Task: estimate the HSE06 result for Bi2Ba2Se5 (space group P-3m1, trigonal).
Answer: theoretical smallest direct gap 1.06 eV, theoretical SOC-corrected band gap 0.46 eV and theoretical smallest same-k valence-to-conduction gap with SOC 0.46 eV

Q: What does r2SCAN+U give for Ti3O5 (space group P1, triclinic)?
A: The theoretical smallest direct gap is 0.70 eV.
As measured, Ti3O5 (C2/m) has a band gap of 0.14 eV.

Q: What does r2SCAN give for ReK3TeO8 (space group R3m, rhombohedral)?
A: The theoretical smallest direct gap is 3.68 eV and the theoretical SOC-corrected band gap is 3.62 eV.

Task: estimate the HSE06 result for AgLi2KI4 (space group I-42m, tetragonal).
Answer: theoretical smallest direct gap 4.30 eV, theoretical SOC-corrected band gap 3.99 eV and theoretical smallest same-k valence-to-conduction gap with SOC 3.99 eV

Q: What does HSE06 give for RuZnCa2O6 (space group C2/m, monoclinic)?
A: The theoretical smallest direct gap is 0.75 eV.

Task: estimate the HSE06 result for HgK2Br4 (space group Pbam, orthorhombic).
Answer: theoretical smallest direct gap 3.17 eV, theoretical SOC-corrected band gap 2.87 eV and theoretical smallest same-k valence-to-conduction gap with SOC 3.10 eV

Task: estimate the GW (G₀W₀@r2SCAN) result for Ca2NI (space group P63/mmc, hexagonal).
Answer: theoretical smallest direct gap 3.78 eV, quasiparticle residue at the top of the valence band 0.74, quasi-particle pole strength at the conduction band bottom 0.81, theoretical SOC-corrected band gap 3.64 eV and theoretical smallest same-k valence-to-conduction gap with SOC 3.64 eV

Task: estimate the HSE06 result for RhTe6Cl3 (space group R-3c, rhombohedral).
Answer: theoretical smallest direct gap 1.82 eV, theoretical SOC-corrected band gap 1.31 eV and theoretical smallest same-k valence-to-conduction gap with SOC 1.36 eV

Q: What does HSE06 give for C10H14MnO12 (space group C2/c, monoclinic)?
A: The theoretical smallest direct gap is 3.85 eV.

Q: What does HSE06 give for ScNaRb2Br6 (space group I4/m, tetragonal)?
A: The theoretical smallest direct gap is 4.66 eV and the theoretical SOC-corrected band gap is 4.57 eV.

Q: What does r2SCAN+rVV10 give for C11H11AgN2O3S (space group P-1, triclinic)?
A: The theoretical smallest direct gap is 1.47 eV.

Task: estimate the HSE06 result for RuHfSr2O6 (space group I4/m, tetragonal).
Answer: theoretical smallest direct gap 0.93 eV